First-principles data

[DFT-PBEsol] Ta3CN2 (Pmm2), -1.6% uniaxial strain along [100]: density of states N(E) averaged over approximately EF ± 0.4 eV = 0.238 states/eV per atom, energy relative to the unstrained structure = 5.877 meV/atom, σ (uniaxial, tension positive) = -10.40 GPa
[DFT-r2SCAN] Re3B (Cmcm, No. 63), -0.5% biaxial strain in the (001) plane: lattice constant a = 2.886 Å, lattice constant b = 9.305 Å, cell parameter along the c axis = 7.321 Å, mass per unit volume = 19.24 g cm⁻³, average nearest-neighbor distance = 2.222 Å, min. B–1NN distance = 2.208 Å; vs experiment: Re3B (Cmcm): a = 2.89, b = 9.313, c = 7.258 Å (diffraction, on the paper's own axes); unstrained Re3B (orthorhombic, Cmcm): density = 19.36 g/cm³ (theoretical density from lattice)
[MACE-MPA-0 (machine-learned potential)] LiNiOS (R3m, No. 160), at 4 GPa: mean atomic volume = 11.4 Å^3/atom
[DFT-PBEsol] ordered Hf0.25Zr0.75O2 (Amm2, No. 38): E_form = -3.57 eV atom⁻¹
[SevenNet-l3i5 (machine-learned potential)] ordered CsI0.5Br0.5 (Fm-3m, No. 225): lowest optical phonon frequency at Γ (imaginary shown as negative) = 37.57 cm-1
[DFT-PBE] Ga (Cmce): density of states N(E) averaged over approximately EF ± 0.2 eV = 0.203 states/eV per atom
[DFT-PBEsol] B2 ScRu (remark: without LO-TO splitting): highest phonon wavenumber at q = 0 (without LO–TO splitting) = 224 cm-1
[DFT-PBE] VMoN2 (P3m1, No. 156): density of states N(E) averaged over approximately EF ± 0.2 eV = 0.409 states/eV per atom